Calculated properties

r²SCAN predicts that the CaRh2GaSi(100) surface (P4/nmm) (4.1 Å film) has a density of states within about 0.2 eV of the Fermi level of 0.629 states/eV per atom. r2SCAN+SOC gives the HfAuIn(110) surface (I4/mmm) (7.2 Å film) a theoretical band gap of 0.00 eV. HSE12s gives ordered CuGa0.5Al1.5 (P-4m2) (remark: doubtful) a density of states within about 0.4 eV of the Fermi level of 0.260 states/eV per atom. r²SCAN gives HfRuPtSi2 (I-4m2) a lattice constant a of 3.948 Å and a lattice constant c of 9.871 Å. PBEsol gives the (100) surface of KAg2SbSe4 (I-42m) (10.5 Å film) an electron affinity of 4.23 eV. HSE06 predicts that the Pt8PdCu2(001) surface (C2/m) (11.8 Å film) has a theoretical band gap of 0.00 eV. PBEsol gives substitutional Ni on the In site in fluorite-type AuIn2 (1 in 16) (remark: doubtful) a substitution energy of 1.43 eV. r²SCAN gives Sb substituting for Bi (next to 4 Se and 2 Te) in Bi3TeSe3 (P21/m) (1 in 12) a lattice constant a of 9.320 Å, a lattice constant b of 4.124 Å, a lattice constant c of 12.01 Å, a mean distance from the doped site to its 6 nearest neighbours of 3.032 Å and a change in volume per atom of -0.128 %. PBEsol predicts that PbGe2Se3 (Cmcm) has a formation energy of -0.20 eV per atom. HSE06 predicts that substitutional C on the N site in ZrNb2N3 (R32) (4.17% C) has a density of states within about 0.4 eV of the Fermi level of 0.267 states/eV per atom. PBEsol predicts that the neutral Mg vacancy (site 3 of 3) in Mg3InAlO6 (R3m) (33-atom cell) has a net spin moment of the cell of 1.995 μB and a largest spin moment on one atom of 0.432 μB. LDA gives the neutral Cd vacancy (site 1 of 6) in Cd6STe5 (P3m1) (36-atom cell) (remark: doubtful: the moment doesn't fit the electron count, so bands are partly filled on this k-mesh) a net spin moment of the cell of 0.590 μB and a largest spin moment on one atom of 0.103 μB. BLYP predicts that the neutral Mo vacancy in Ta3Mo2 (I4/mmm) (25-atom cell) has a density of states within about 0.4 eV of the Fermi level of 0.893 states/eV per atom. OFR2 gives orthorhombic perovskite LaScO3 a theoretical band gap of 4.11 eV. Experiment gives it a band gap of 6.0 eV (onset of optical conductivity). r²SCAN predicts that PdAuCu2In4Sn8 (C2/m) has a density of 7.791 g/cm³, a mean distance to the nearest neighbour of 2.745 Å, a lattice constant a of 11.52 Å, a lattice constant b of 8.604 Å, a lattice constant c of 9.626 Å and a β of the conventional cell of 124.7 °. BEEF-vdW predicts that a film, in (100) orientation, of WRh2Cu (about 8 Å thick ({110} on the underlying tetragonal axes), with Ag for the outermost Cu) has a density of states within about 0.2 eV of the Fermi level of 1.018 states/eV per atom. r²SCAN predicts that a neutral Nb vacancy (site 7 of 7) in Nb13W3 (Amm2) (32-atom cell, Nb-rich) has a formation energy of 2.89 eV. r²SCAN predicts that Mo substituting for Mn in Heusler Co2MnGa (Fm-3m) (1 in 8) has a density of states within about 0.4 eV of the Fermi level of 0.634 states/eV per atom, a spin polarisation near the Fermi level of 19.18 %, a net spin moment of the cell of 32.74 μB and a largest spin moment on one atom of 3.129 μB. r²SCAN predicts that the neutral Ca vacancy in CaCuBi (P31m) (27-atom cell) has a largest shift of a host atom of 0.315 Å. r2SCAN+SOC predicts that the neutral Ti vacancy (10-fold site) in Ti3Ir2Si3 (Cmcm) (48-atom cell) has a density of states within about 0.4 eV of the Fermi level of 0.621 states/eV per atom. BEEF-vdW gives Sb substituting for Sn in Ta3Sn (Pm-3n) (1 in 16) a density of states within about 0.4 eV of the Fermi level of 0.956 states/eV per atom. TM predicts that a two-dimensional crystal of CrSeI (P21/m) (1 layer) has a hole mass (harmonic mean over directions) of 1.420 m_e and a largest spin moment on one atom of 3.054 μB. r2SCAN+rVV10 gives ordered Ta7Si0.5Ge0.5 (Cmmm) a density of states within about 0.4 eV of the Fermi level of 0.891 states/eV per atom. r2SCAN+rVV10 gives the Y2CoZn(110) surface (Fm-3m) (9.6 Å film) a density of states within about 0.2 eV of the Fermi level of 0.933 states/eV per atom.